Computed values

- Zr6RuTeSe in No. 174: r²SCAN a 7.752 angstrom, unit cell dimension c 3.598 angstrom, crystal density 7.582 g/cm^3, ⟨d_NN⟩ 2.783 angstrom
- Ni2CuAl in No. 10: r²SCAN a 4.168 angstrom, b 2.666 angstrom, unit cell dimension c 4.294 angstrom, crystal density 7.576 g/cm^3, ⟨d_NN⟩ 2.474 angstrom, conventional unit cell angle β 107.2 degrees
- C15H30InN3O3S3 in No. 2, under 1.5 GPa: r2SCAN+D3(BJ) a 9.305 angstrom, b 9.231 angstrom, unit cell dimension c 12.78 angstrom, crystal density 1.751 g/cm^3, ⟨d_NN⟩ 1.178 angstrom, smallest first-neighbour distance of oxygen 1.263 angstrom; vs measured: C15H30InN3O3S3 (P-1): a = 9.588, b = 9.74, c = 13.79 Å (single crystal, 203 K, single-crystal X-ray diffraction, on the paper's own axes)
- Sc2GaF9 in No. 164: HSE a 5.590 angstrom, unit cell dimension c 6.858 angstrom, crystal density 2.958 g/cm^3, ⟨d_NN⟩ 1.944 angstrom, smallest first-neighbour distance of scandium 2.012 angstrom, longest Sc–neighbour distance in the first coordination sphere 2.026 angstrom
- Ir2Ni2Ge3Si in No. 6, biaxial ε_∥ = -1.5%, (010) plane: r²SCAN a 5.166 angstrom, b 3.629 angstrom, unit cell dimension c 6.052 angstrom, crystal density 10.95 g/cm^3, ⟨d_NN⟩ 2.388 angstrom, smallest first-neighbour distance of silicon 2.370 angstrom
- Mg2LaSi2 in No. 123: r²SCAN a 4.313 angstrom, unit cell dimension c 5.815 angstrom, crystal density 3.740 g/cm^3, ⟨d_NN⟩ 2.688 angstrom
- Y2ScZn6Al6 in Fmmm, +2.4% uniaxial strain along [001]: r²SCAN a 5.691 angstrom, b 10.85 angstrom, unit cell dimension c 17.47 angstrom, crystal density 4.782 g/cm^3, ⟨d_NN⟩ 2.576 angstrom, smallest first-neighbour distance of yttrium 3.080 angstrom
- ZrMoCN in No. 160: r²SCAN a 3.183 angstrom, unit cell dimension c 15.51 angstrom, crystal density 7.806 g/cm^3, ⟨d_NN⟩ 2.213 angstrom